crystal & symmetry & system & theory & result & measured \\
\hline
Sn4S5Se2Te & P3m1 & -0.75% uniaxial strain along [11-20] & r2SCAN+D3(BJ) & cell parameter a 3.750 angstrom; c 24.55 angstrom; crystallographic density D_x 5.138 g cm⁻³; mean distance to the closest neighbouring atom 2.631 angstrom; minimum first-shell coordination distance d_min of Sn 2.587 angstrom; largest Sn–ligand distance in the first coordination shell 2.883 angstrom & - \\
SrCo2GeP & Fmm2 & I4mm ordering & PBEsol & cell parameter a 5.337 angstrom; cell parameter along the b axis 5.338 angstrom; c 11.64 angstrom; crystallographic density D_x 6.188 g cm⁻³; mean distance to the closest neighbouring atom 2.394 angstrom & - \\
Nb2GaC MAX phase & P63/mmc & +0.5% uniaxial strain along [0001] & r2SCAN & cell parameter a 3.132 angstrom; c 13.62 angstrom; crystallographic density D_x 7.678 g cm⁻³; mean distance to the closest neighbouring atom 2.347 angstrom; minimum first-shell coordination distance d_min of Ga 2.830 angstrom; largest Ga–ligand distance in the first coordination shell 3.132 angstrom & unstrained Nb2GaC (P63/mmc): a = 3.13, c = 13.56 Å (powder), density 7.73 g/cm³ (theoretical density from lattice parameters) \\
Fe7Ni & Pmmm & -0.75% (001) biaxial strain & r2SCAN & cell parameter a 2.830 angstrom; cell parameter along the b axis 4.015 angstrom; c 8.118 angstrom; crystallographic density D_x 8.095 g cm⁻³; mean distance to the closest neighbouring atom 2.456 angstrom; minimum first-shell coordination distance d_min of Ni 2.456 angstrom & - \\
HfNb3O8 & R-3m & -1% (0001) biaxial strain & r2SCAN & cell parameter a 3.550 angstrom; c 34.11 angstrom; crystallographic density D_x 7.830 g cm⁻³; mean distance to the closest neighbouring atom 2.141 angstrom & - \\
WPt4 & I4/m & - & r2SCAN & cell parameter a 6.253 angstrom; c 3.907 angstrom; crystallographic density D_x 20.96 g cm⁻³; mean distance to the closest neighbouring atom 2.743 angstrom & - \\
LiYbAg2Sb2 & P-3m1 & - & r2SCAN & cell parameter a 4.590 angstrom; c 7.302 angstrom; crystallographic density D_x 7.970 g cm⁻³; mean distance to the closest neighbouring atom 2.867 angstrom; minimum first-shell coordination distance d_min of Li 2.840 angstrom; largest Li–ligand distance in the first coordination shell 2.840 angstrom & - \\
LiLu2NbO6 & P21/c & -1.6% (010) biaxial strain & HSE06 & cell parameter a 5.171 angstrom; cell parameter along the b axis 5.560 angstrom; c 9.283 angstrom; crystallographic density D_x 7.925 g cm⁻³; mean distance to the closest neighbouring atom 2.017 angstrom; minimum first-shell coordination distance d_min of Lu 2.162 angstrom & - \\
WC (tungsten carbide) & P4/nmm & - & r2SCAN & cell parameter a 3.033 angstrom; c 4.557 angstrom; crystallographic density D_x 15.51 g cm⁻³; mean distance to the closest neighbouring atom 2.167 angstrom; minimum first-shell coordination distance d_min of W 2.167 angstrom; largest W–ligand distance in the first coordination shell 2.299 angstrom & WC (simple hexagonal, P-6m2): density 15.7 g/cm³ \\
Ta2WFe & P4/mmm & spin-restricted & PBEsol & cell parameter a 3.135 angstrom; c 6.204 angstrom; crystallographic density D_x 16.39 g cm⁻³; mean distance to the closest neighbouring atom 2.690 angstrom & - \\
Fe3CoSi4 & R3 & +3.6% (0001) biaxial strain & PBEsol & cell parameter a 6.446 angstrom; c 7.493 angstrom; crystallographic density D_x 6.261 g cm⁻³; mean distance to the closest neighbouring atom 2.294 angstrom; minimum first-shell coordination distance d_min of Fe 2.314 angstrom; largest Fe–ligand distance in the first coordination shell 2.813 angstrom & - \\
Li2GaMnSe4 & P2/m & spin-polarized, FM & PBEsol & cell parameter a 6.395 angstrom; cell parameter along the b axis 3.670 angstrom; c 6.634 angstrom; crystallographic density D_x 5.109 g cm⁻³; mean distance to the closest neighbouring atom 2.584 angstrom; lattice angle β of the conventional cell 108.5 deg & - \\
PbMgSSe & R3m & - & r2SCAN & cell parameter a 4.005 angstrom; c 80.85 angstrom; crystallographic density D_x 6.077 g cm⁻³; mean distance to the closest neighbouring atom 2.808 angstrom; minimum first-shell coordination distance d_min of Pb 2.922 angstrom; largest Pb–ligand distance in the first coordination shell 3.038 angstrom & - \\
Y4SnSbS2 & P2/m & -2.4% (010) biaxial strain & r2SCAN & cell parameter a 7.035 angstrom; cell parameter along the b axis 4.244 angstrom; c 7.062 angstrom; crystallographic density D_x 5.516 g cm⁻³; mean distance to the closest neighbouring atom 2.838 angstrom; minimum first-shell coordination distance d_min of S 2.787 angstrom & - \\
Li2MoF6 (lithium hexafluoromolybdate(IV)) & P312 & -1.5% (0001) biaxial strain & r2SCAN & cell parameter a 4.984 angstrom; c 4.532 angstrom; crystallographic density D_x 3.811 g cm⁻³; mean distance to the closest neighbouring atom 1.978 angstrom; minimum first-shell coordination distance d_min of F 1.965 angstrom; largest F–ligand distance in the first coordination shell 2.054 angstrom & - \\
Al3AuO6 & P-1 & external pressure of 2 GPa & HSE06 & cell parameter a 2.958 angstrom; cell parameter along the b axis 5.027 angstrom; c 6.882 angstrom; crystallographic density D_x 6.268 g cm⁻³; mean distance to the closest neighbouring atom 1.824 angstrom; minimum first-shell coordination distance d_min of Au 1.955 angstrom & - \\
Sr2Ca2Bi2Se & I4/mmm & external pressure of 4 GPa & r2SCAN & cell parameter a 5.197 angstrom; c 16.99 angstrom; crystallographic density D_x 5.445 g cm⁻³; mean distance to the closest neighbouring atom 2.907 angstrom; minimum first-shell coordination distance d_min of Sr 3.017 angstrom; largest Sr–ligand distance in the first coordination shell 3.258 angstrom & - \\
GaAl4As5 & I-4m2 & - & HSE06 & cell parameter a 4.013 angstrom; c 28.36 angstrom; crystallographic density D_x 4.016 g cm⁻³; mean distance to the closest neighbouring atom 2.456 angstrom; minimum first-shell coordination distance d_min of Ga 2.460 angstrom; largest Ga–ligand distance in the first coordination shell 2.460 angstrom & - \\
Ni2CuSn & Fm-3m & - & r2SCAN & cell parameter a 5.922 angstrom; crystallographic density D_x 9.583 g cm⁻³; mean distance to the closest neighbouring atom 2.564 angstrom; minimum first-shell coordination distance d_min of Cu 2.564 angstrom; largest Cu–ligand distance in the first coordination shell 2.564 angstrom & a = 5.932 Å (diffraction) \\
Fe2CoMn3 & P2/m & -0.5% (010) biaxial strain & PBEsol & cell parameter a 4.210 angstrom; cell parameter along the b axis 2.429 angstrom; c 5.931 angstrom; crystallographic density D_x 9.183 g cm⁻³; mean distance to the closest neighbouring atom 2.407 angstrom; minimum first-shell coordination distance d_min of Co 2.422 angstrom & - \\
NbW3Se7Te & P3m1 & - & r2SCAN+D3(BJ) & cell parameter a 3.356 angstrom; c 26.39 angstrom; crystallographic density D_x 8.547 g cm⁻³; mean distance to the closest neighbouring atom 2.562 angstrom; minimum first-shell coordination distance d_min of Nb 2.557 angstrom; largest Nb–ligand distance in the first coordination shell 2.769 angstrom & - \\
Ni2PdSn & Ama2 & external pressure of 4 GPa & r2SCAN & cell parameter a 4.315 angstrom; cell parameter along the b axis 9.379 angstrom; c 5.348 angstrom; crystallographic density D_x 10.51 g cm⁻³; mean distance to the closest neighbouring atom 2.573 angstrom; average of the 12 shortest interatomic distances from the Pd site 2.683 angstrom & - \\
PbCuAsS4 & I-4 & I-4 atomic arrangement with 100% mixed pairs & r2SCAN & cell parameter a 6.463 angstrom; c 8.448 angstrom; crystallographic density D_x 4.461 g cm⁻³; mean distance to the closest neighbouring atom 2.313 angstrom & - \\
V3PbC & Cmcm & - & r2SCAN & cell parameter a 3.132 angstrom; cell parameter along the b axis 11.62 angstrom; c 7.877 angstrom; crystallographic density D_x 8.621 g cm⁻³; mean distance to the closest neighbouring atom 2.180 angstrom; minimum first-shell coordination distance d_min of C 1.996 angstrom & - \\
beta-vanadium pentoxide & - & - & r2SCAN+D3(BJ) & cell parameter a 6.257 angstrom; cell parameter along the b axis 3.549 angstrom; c 7.042 angstrom; crystallographic density D_x 3.863 g cm⁻³; mean distance to the closest neighbouring atom 1.698 angstrom; lattice angle β of the conventional cell 90.32 deg & a = 7.102, b = 3.567, c = 6.274 Å (powder X-ray diffraction, on the paper's own axes); V2O5 (Pmmn): density 3.357 g/cm³ \\
Li2HCl & R-3m & - & PBEsol & cell parameter a 3.334 angstrom; c 15.98 angstrom; crystallographic density D_x 1.630 g cm⁻³; mean distance to the closest neighbouring atom 2.295 angstrom; minimum first-shell coordination distance d_min of Li 2.245 angstrom; largest Li–ligand distance in the first coordination shell 2.446 angstrom & - \\
NiAu3In & I4mm & - & r2SCAN & cell parameter a 3.130 angstrom; c 17.26 angstrom; crystallographic density D_x 15.02 g cm⁻³; mean distance to the closest neighbouring atom 2.753 angstrom; minimum first-shell coordination distance d_min of Au 2.637 angstrom; largest Au–ligand distance in the first coordination shell 3.300 angstrom & - \\
CO2 (carbon dioxide) & Pbcn & external pressure of 1.5 GPa & HSE06+D3 & cell parameter a 4.640 angstrom; cell parameter along the b axis 6.126 angstrom; c 5.699 angstrom; crystallographic density D_x 1.805 g cm⁻³; mean distance to the closest neighbouring atom 1.161 angstrom; minimum first-shell coordination distance d_min of C 1.161 angstrom & CO2 (cubic, Pa-3) at ambient pressure: density 1.56 g/cm³ (194 K) \\
Ba4CuAgO8 & Cmmm & - & r2SCAN & cell parameter a 5.767 angstrom; cell parameter along the b axis 13.01 angstrom; c 5.770 angstrom; crystallographic density D_x 6.508 g cm⁻³; mean distance to the closest neighbouring atom 2.182 angstrom & - \\
RbSr2BiO5 & Immm & - & HSE06 & cell parameter a 4.229 angstrom; cell parameter along the b axis 6.330 angstrom; c 11.57 angstrom; crystallographic density D_x 5.893 g cm⁻³; mean distance to the closest neighbouring atom 2.286 angstrom & - \\
Hf6VSb2 & P-62m & - & r2SCAN & cell parameter a 7.670 angstrom; c 3.713 angstrom; crystallographic density D_x 11.99 g cm⁻³; mean distance to the closest neighbouring atom 2.828 angstrom; minimum first-shell coordination distance d_min of V 2.626 angstrom; largest V–ligand distance in the first coordination shell 2.626 angstrom & - \\
N2O (nitrous oxide) & Pnma & external pressure of 4 GPa & HSE06+D3 & cell parameter a 5.602 angstrom; cell parameter along the b axis 5.180 angstrom; c 5.108 angstrom; crystallographic density D_x 1.972 g cm⁻³; mean distance to the closest neighbouring atom 1.143 angstrom; minimum first-shell coordination distance d_min of O 1.185 angstrom & N2O (solid, Pa-3) at ambient pressure: density 1.605 g/cm³ (78 K) \\